DFT results

Crystal & Space group & Case & Theory & Remark & Calculated band-gap energy [eV] & expt. \\
\hline
tetragonal VWO$_{5}$ & I4mm & 9 GPa & rev-vdW-DF2+U & - & 0.00 & - \\
GaAl2N3 & P3m1 & - & DFT-LDA & - & 2.78 & GaAl2N3 (alloy, P63mc): band gap = 4.87 eV (film, optical transmittance and reflectance) \\
monoclinic Si$_{2}$CO$_{6}$ & C2 & 6 GPa & HSE06@PBE & - & 8.78 & - \\
rhombohedral LaCo$_{3}$B$_{4}$O$_{12}$ & R32 & - & LAK & - & 2.04 & - \\
rhombohedral GeSb$_{2}$O$_{6}$ & R3 & - & GGA-PBEsol & - & 1.35 & - \\
tetragonal lead titanium oxide & P4mm & uniaxial strain ∥ [001]: +1.6% & HSE06 hybrid DFT & - & 3.24 & - \\
orthorhombic magnesium germanium diarsenide & Pna2$_{1}$ & - & HSE06@PBE & - & 1.51 & - \\
monoclinic NiAuAg$_{6}$In$_{4}$ & Cm & - & WC & - & 0.00 & - \\
Ta2Nb2CN3 & P3m1 & +1% biaxial strain in the (0001) plane & GGA-PBEsol & - & 0.00 & - \\
orthorhombic V$_{3}$B$_{4}$ & Immm & (010) biaxial strain, ε = -1% & GGA-PBEsol & - & 0.00 & - \\
1T'-tantalum(IV) telluride & C2/m & +2.4% (001) biaxial strain, out-of-plane dimension fixed & DFT-LDA & - & 0.00 & unstrained TaTe2 (C2/m): band gap = 0 eV (metallic, no gap) \\
tetragonal ZnPbS$_{2}$ & P4mm & 2 GPa & DFT-LDA & - & 0.00 & - \\
GeSi5N8 & Pm & -1.6% uniaxial strain along [100] & HSE06@PBE & - & 5.39 & - \\
rhombohedral ordered In$_{0.5}$Ga$_{0.5}$N & R3m & uniaxial strain ∥ [0001]: +0.5% & PW91 & - & 0.30 & In0.5Ga0.5N (alloy, wurtzite, P63mc): band gap = 1.75 eV (film, 295 K, optical absorption) \\
BaSrMn2O6 & P-6m2 & no spin & SCAN & - & 0.00 & - \\
Ge3Si7 & Cm & - & PBE0@PBE & - & 1.64 & Si0.7Ge0.3 (alloy, amorphous): optical gap = 1.55 eV (film, hydrogenated (a-Si1-xGex:H), glow discharge) \\
monoclinic Y$_{3}$In$_{2}$Al$_{3}$N$_{8}$ & Cm & (001) biaxial strain, ε = -1.6% & PW91 & - & 1.24 & - \\
NaTaSO2 & P4/mmm & +2% biaxial strain in the (110) plane, other dimensions held & GGA-PBE & - & 1.39 & - \\
monoclinic ordered GeS$_{0.25}$Se$_{0.25}$Te$_{0.5}$ & Pm & - & PBEsol0 & - & 1.26 & - \\
hexagonal ordered BiIn$_{0.5}$Ga$_{0.5}$O$_{3}$ & P-6m2 & 1.5 GPa & HSE06@PBE & - & 2.31 & - \\
SnPbSTe & R3m & at 6 GPa & SCAN & doubtful: the gap is so narrow that the bands may be crossed or inverted & 0.13 & - \\
rutile vanadium(IV) oxide & - & - & PBE+D2 & - & 0.00 & VO2 (phase not stated): band gap = 0.61 eV (semiconducting phase, from analysis of transport data, electrical measurements) \\
tetragonal AsGa$_{2}$AlP$_{4}$ & P-4m2 & in the InGa$_{2}$AlP$_{4}$ lattice & PBEsol+D3(BJ) & - & 0.00 & - \\
rhombohedral LiIrF$_{6}$ & R-3 & - & GGA-PBEsol & - & 0.00 & - \\